- RuOCl₂ (Immm): MACE-MPA-0 (machine-learned potential) (remark: doubtful: it includes the strain energy of another functional's geometry) heat of formation -0.88 eV per atom
- ordered In₀.₅Ga₀.₅S₀.₅Te₀.₅ (Pmn2₁), (100) facet, 6.1 Å thick layer: DFT (LDA) surface energy γ 0.67 J/m2
- K3TaNb2O9 (P4mm), neutral Nb vacancy (site 1 of 2), 30-atom cell, from the pure elements: MACE-MPA-0+D3(BJ) (machine-learned potential) defect formation energy 15.80 eV
- rock-salt TiC (Fm-3m), (001) surface, 17.2 Å film: DFT (LDA) average DOS within approximately ±0.2 eV of the Fermi level 0.142 states/eV per atom
- SnPt₂S₆ (P-3m1), neutral Pt self-interstitial, 36 atoms/cell: PBE+D3(BJ) maximum host-atom displacement 0.486 angstrom
- molybdenum phosphide (P-6m2), (11-20) facet, 8.1 Å thick layer: RPBE average DOS within approximately ±0.2 eV of the Fermi level 0.946 states/eV per atom
- MnP-type iridium monosilicide (Pnma), (001) facet, 6.3 Å thick layer: PET-OMat-S (machine-learned potential) surface energy γ 1.93 J/m2
- ordered In₀.₅Ga₀.₅As₀.₅Sb₀.₅ (Pmm2), (100) facet, 19.7 Å thick layer: HSEsol calculated VBM–CBM gap 0.73 eV
- GeSiCSn (P63mc), neutral C vacancy, 32-atom cell, from the pure elements: PET-MAD-S 1.6 (machine-learned potential) defect formation energy 0.42 eV
- BaSrBi5Sb (P4/mmm): LDA (VWN) (remark: doubtful) average DOS within approximately ±0.4 eV of the Fermi level 0.565 states/eV per atom
- ordered Sc₀.₅In₀.₅N (P4/mmm), (110) facet, 9.1 Å thick layer: DFT (PBE) (remark: doubtful: it includes the strain energy of another functional's geometry) surface energy γ 0.87 J/m2
- ordered Hf₀.₅Zr₀.₅NF (P-4m2), neutral Zr self-interstitial, 24 atoms/cell: DFT (PBEsol) maximum host-atom displacement 0.135 angstrom
- HfSiO4 (I41/amd), Y substituting for Hf, 1 in 6: PET-OMat-S (machine-learned potential) ΔE_sub 2.12 eV
- HfMn₃Fe₃Si₆ (P2): PET-OMat-S (machine-learned potential) (remark: not the ground state) average volume per atom 12.5 Å³/atom
- ordered In₀.₅Ga₀.₅P (P3m1): DFT (r2SCAN) calculated lowest direct bandgap 1.032 eV [measured: In0.5Ga0.5P (alloy, F-43m): band gap 1.9 eV (298 K, direct, random alloy (disordered Ga/In))]
- VSnS₄ (P2/m), freestanding sheet, 2L: PBE+D3(BJ) ⟨d_NN⟩ 2.390 angstrom, z_max − z_min of the atomic positions 8.421 angstrom, mean interlayer distance 5.505 angstrom
- MoW2O9 (Cmmm): DFT (PBE) heat of formation -2.06 eV per atom
- In₃NPAs (P3m1), substitutional O impurity at the N site, substituted fraction x = 1/4: rSCAN average DOS within approximately ±0.4 eV of the Fermi level 0.095 states/eV per atom
- YHg (Pm-3m): DFT (r2SCAN) average volume per atom 25.5 Å³/atom [measured: volume 24.96 Å³/atom (diffraction)]
- Ba5Sn3 (Fmmm), Ga substituting for Sn (8-fold site), 1 in 12: DFT (r2SCAN) (remark: doubtful: it includes the strain energy of another functional's geometry) ΔE_sub 1.56 eV
- ordered In₀.₄Ga₀.₆P₀.₂As₀.₈ (R3m), (11-20) facet, 8.2 Å thick layer: r²SCAN+D3(BJ) E_vac − E_VBM 5.26 eV
- half-Heusler YNiBi, substitutional Pb impurity at the Bi site, substituted fraction x = 1/8: MACE-MPA-0 (machine-learned potential) ΔE_sub 0.64 eV
- ordered CdS₀.₇₅Se₀.₂₅ (R-3m), substitutional As impurity at the S site (site 2 of 2), substituted fraction x = 1/12: DFT (PBEsol) unit cell dimension a 3.856 angstrom, cell parameter along the c axis 38.09 angstrom, mean dopant–neighbour distance over the 6 closest atoms 2.741 angstrom, lattice volume change on a per-atom basis 0.694 %
- ordered BaZr₀.₅Ti₀.₅O₃ (P4mm), neutral O vacancy defect (next to 2 Zr), 40-atom supercell, elemental reference states: r²SCAN+D3(BJ)-ATM defect formation energy 7.14 eV